Simulation summary

Formula & Symmetry & System & Functional & Remark & Result & observed \\
\hline
CuZnCoFeS4 & P-4m2 & - & r2SCAN+rVV10 & - & computed band gap 0.00 eV & - \\
NbSe4V & P-6m2, hexagonal & - & r2SCAN+rVV10 & - & formation energy -0.92 eV/atom & - \\
ScTe3Y & R-3, rhombohedral & - & r2SCAN+rVV10 & - & volume 32.7 Å³/atom & - \\
BF4O44PPt12S10 & P2, monoclinic & start: HSE06 & GW (G0W0 from HSE06) & - & computed band gap 3.18 eV & - \\
NiRh2Sr2 & P-3m1, trigonal & - & r2SCAN meta-GGA & the magnetic order is undecided & net magnetic moment 0.00 μB/atom & - \\
NiFe2Se3 & P-1 & - & r2SCAN+rVV10 & - & largest atomic moment 3.15 μB; magnetisation 0.00 T; lead of parallel spins over the best other order -117 meV per magnetic atom & - \\
SrGaS3 & P-1 & - & r2SCAN meta-GGA & - & volume 23.6 Å³/atom & - \\
MnO4Sc2 & Fd-3m, cubic & - & r2SCAN+U & - & net moment per magnetic atom with spins free to turn 0.00 μB & - \\
F3InTa & P-1, triclinic & - & r2SCAN meta-GGA & - & volume 17.9 Å³/atom & - \\
BiCu3Fe4O12 & Im-3, cubic & - & r2SCAN+U & - & formation energy -1.28 eV/atom & - \\
C3PY5 & Cm, monoclinic & - & r2SCAN meta-GGA & - & net magnetic moment 0.00 μB/atom & - \\
GaAlSbSe & P-3m1 & - & r2SCAN+rVV10 & - & formation energy -0.44 eV/atom & - \\
Al2BaGe & C2/m, monoclinic & non-spin-polarized & r2SCAN meta-GGA & - & volume 25.6 Å³/atom & - \\
Ti3V2N5 & P4/mmm & no spin & r2SCAN meta-GGA & - & density 5.74 g/cm³; cohesive energy 6.36 eV/atom; states at Fermi level 0.589 per eV per atom & - \\
(111)-oriented Cu3GaTe4 surface & I-42m, tetragonal & - & r2SCAN+rVV10 & - & surface energy 0.59 J/m2 & - \\
nickeline (nickel arsenide) & - & - & r2SCAN meta-GGA & - & net magnetic moment 0.00 μB/atom & - \\
Cl12I6K4Pt5 & P-1, triclinic & - & HSE06 hybrid DFT & - & computed band gap 1.87 eV & - \\
LaMnSi & P4/nmm, tetragonal & - & r2SCAN meta-GGA & - & largest atomic moment 3.65 μB; lead of parallel spins over the best other order -145 meV per magnetic atom & ordered moment = 3.27 μB (powder, for Mn, 1.4 K, neutron diffraction) \\
Ti3C & Pbcn & - & r2SCAN meta-GGA & - & density 4.48 g/cm³; cohesive energy 5.89 eV/atom; states at Fermi level 0.768 per eV per atom & - \\
Fe21Mg7NO39Zn2 & Cm, monoclinic & - & r2SCAN meta-GGA & - & largest atomic moment 3.91 μB; magnetisation 1.17 T; lead of parallel spins over the best other order -158 meV per magnetic atom & - \\
rutile-type zirconium dioxide & - & - & r2SCAN meta-GGA & - & bulk modulus 213 GPa & ZrO2 (P21/c): bulk modulus = 187 GPa (single crystal, average of single-crystal elastic constants from Brillouin scattering) \\
Ba2Ge2Sr & Pnma, orthorhombic & - & r2SCAN meta-GGA & - & formation energy -0.64 eV/atom & - \\
Re2OsC & P63mc & - & r2SCAN meta-GGA & - & net magnetic moment 0.00 μB/atom & - \\
Y3AlN4 & Pmn21 & - & r2SCAN meta-GGA & - & formation energy -1.80 eV/atom & - \\